Calculated properties

BiSbSeTe2 [R3m], nanosheet, 3 layers
functional: HSE06@PBE
calculated energy band gap: 0.49 eV

In2SbBi, (11-20) slab, about 7 Å thick ({110} on the underlying cubic axes), with P for the outermost Bi
functional: GGA-PBE
calculated energy band gap: 0.42 eV

ordered Sb2S1.5Te1.5 (010) surface [C2/m], 4.1 Å film
functional: DFT-LDA
calculated energy band gap: 1.22 eV

Si3N4, (0001) slab, about 7 Å thick, with As for the outermost N
functional: HSE06@PBE
calculated energy band gap: 1.95 eV

α-PtO2 [P63mc], nanosheet, 2 layers
functional: PBE0@PBE
calculated energy band gap: 3.80 eV
experimental value: PtO2 (P-3m1): band gap 1.8 eV (nanostructure, quoted from Jin et al.)

orthorhombic PdS2, nanosheet, 2 layers
functional: rVV10
calculated energy band gap: 0.64 eV
experimental value: bulk PdS2 (Pbca): band gap 0.7 eV

MgO [Fm-3m]
functional: r2SCAN+rVV10
calculated energy band gap: 5.71 eV
experimental value: band gap 7.8 eV

HfZrTi2O8 [Pm]
functional: PBE+U
calculated energy band gap: 3.42 eV

GeSi5 [C2/m]
functional: GGA-PBE
calculated energy band gap: 0.51 eV

Sb2Se3 [Pnma], nanosheet, 2 layers
functional: PBEsol+D3(BJ)
calculated energy band gap: 0.74 eV
experimental value: bulk Sb2Se3 (orthorhombic, Pnma): band gap 1.2 eV (0 K, approximate)

Pb2SSe [P4/nmm], (100) surface, 6.4 Å film
functional: DFT-LDA
calculated energy band gap: 0.38 eV
experimental value: bulk PbS0.5Se0.5 (alloy, Fm-3m): band gap 0.33 eV (300 K)

InGaSe2 [P3m1], sheet, 4 layers
functional: r2SCAN+D3(BJ)
calculated energy band gap: 1.07 eV